Calculated properties

According to rVV10, 2H-molybdenum ditelluride has an average κL at 300 K of 14.14 W/(m·K), a lattice contribution to the thermal conductivity normal to the c axis at 300 K of 20.04 W/(m·K) and an average lattice thermal conductivity of the isotopically pure crystal at 300 K of 15.01 W/(m·K). Experiment gives it a thermal conductivity of 19 W/(m K) (single crystal, in the basal plane, 300 K, beam-offset TDTR).

According to PBEsol, the Ti-Mn compound Ti3Mn (Immm, #71) has a compression modulus of 145 GPa.

At the r2SCAN-L level, the Zr-Nb-Pd compound Zr3NbPd2 (P4/mmm, #123) shows an atomic volume of 19.3 Å^3/atom.

According to LDA, magnesium cadmium zinc oxide (MgCd3Zn2O6) (P3m1, #156) (remark: doubtful: the gap is so narrow that the bands may be crossed or inverted) has a calculated lowest direct bandgap of 0.038 eV.

At the HSE12s level, the Pd-Sn compound Pd5Sn (C2/m, #12) ((010) plane strained biaxially by +3%, remaining dimensions unchanged) shows a density of electronic states g(E) within roughly 0.2 eV on either side of the Fermi level of 0.367 states/eV per atom, an energy difference ΔE with respect to the unstrained lattice of 26.71 meV/atom and an average in-plane stress (tensile positive) of 8.444 GPa.

At the r2SCAN level, CsK4CuO2Se (P4/mmm, #123) shows an atomic volume of 29.1 Å^3/atom.

At the HSE06 level, the Y-Cu-Al-In compound Y6Cu2AlIn3 (I4mm, #107) shows an atomic volume of 24.3 Å^3/atom.

According to HSE06, Cd6TeS4Se (Cm) has a density ρ of 5.077 g cm⁻³, an avg. NN distance rNN of 2.583 Å, a length of lattice vector a of 7.398 Å, a length of lattice vector b of 12.83 Å, a unit cell dimension c of 6.957 Å and an interaxial angle β in the conventional cell of 90.00 degrees.

At the PBEsol level, titanium copper boride (TiCuB) (Cmcm, #63) (-0.75% isotropic strain within the (001) plane) shows a lowest optical phonon frequency at Γ (imaginary shown as negative) of 189.7 cm-1.

According to HSE06, the Mg-Ti-Cu-Zn compound MgTiCuZn (F-43m, #216) has a lowest optical phonon frequency at Γ (imaginary shown as negative) of 127.7 cm-1.

At the B1WC level, beryllium lead sulfide (BePbS2) (Pmc21, #26) shows a calculated electronic band gap of 1.74 eV.

At the r2SCAN level, CrZrCN (R3m) (remark: not the ground state) shows a formation energy per atom of -0.92 eV atom⁻¹.

At the r2SCAN level, yttrium zinc silicide (Y3Zn2Si) (P4/mmm, #123) shows a density ρ of 5.285 g cm⁻³, an avg. NN distance rNN of 3.037 Å, a length of lattice vector a of 3.542 Å, a unit cell dimension c of 10.66 Å and a mean bond length between the Si site and its 8 nearest neighbours of 3.054 Å.

According to MS0, sodium magnesium zirconium sulfide (Na2MgZrS4) (P2/m, #10) has an orientationally averaged effective hole mass (harmonic average) of 0.672 m_e.

According to PBEsol, Sr2Ag (I4/mcm) has a lowest optical phonon frequency at Γ (imaginary shown as negative) of -28.07 cm-1.

At the HSE06 level, aluminum phosphate (P21, #4) (+1.2% isotropic strain within the (001) plane) shows an atomic volume of 16.3 Å^3/atom. Experiment gives unstrained AlPO4 (P3121) a volume of 12.89 Å³/atom (diffraction).

According to r2SCAN, the Au-Cu-In compound AuCuIn4 (P4/mmm, #123) has a lowest optical phonon frequency at Γ (imaginary shown as negative) of 67.60 cm-1.

At the HSE06 level, the Nb-Pd-Al compound NbPd2Al (P4/mmm, #123) (at p = 4 GPa) (remark: without LO-TO splitting) shows a top zone-centre optical mode of 320 cm-1.

According to HSE03+SOC, the Hf-Cr-In compound Hf2CrIn (P4/mmm, #123) (+1.6% strain applied along the [100] axis) has a density of electronic states g(E) within roughly 0.2 eV on either side of the Fermi level of 0.407 states/eV per atom, a Fermi-surface average of vF of 4.038 10⁵ m/s, an energy difference ΔE with respect to the unstrained lattice of 2.498 meV/atom and a σ (uniaxial, tension positive) of 2.539 GPa.

According to HSE06, silver gold tin oxide (AgAuSnO2) (C2/c, #15) has a calculated electronic band gap of 1.44 eV.

According to r2SCAN, MgCd4TeS4 (Imm2, #44) (remark: doubtful) has a static dielectric constant κ of 8.9.

At the MS-PBEl level, the Cr-Cu compound CrCu3 (Fm-3m, #225) (remark: not the ground state) shows an atomic volume of 12.4 Å^3/atom.

At the PBEsol level, cadmium zinc sulfide (CdZn2S3) (I-4m2, #119) shows a C33 of 97.67 GPa, a C44 of 37.27 GPa, a polycrystalline Poisson's ratio ν (Hill average) of 0.334, a vL (polycrystal) of 4.918 km s⁻¹, a S-wave velocity of the polycrystalline material of 2.453 km s⁻¹ and a Debye temperature (elastic) of 297.2 K.

At the r2SCAN+D3(BJ)+SOC level, ZrV2S3Se3 (P3m1, #156) shows a net magnetic moment μ of 0.24 μB per atom.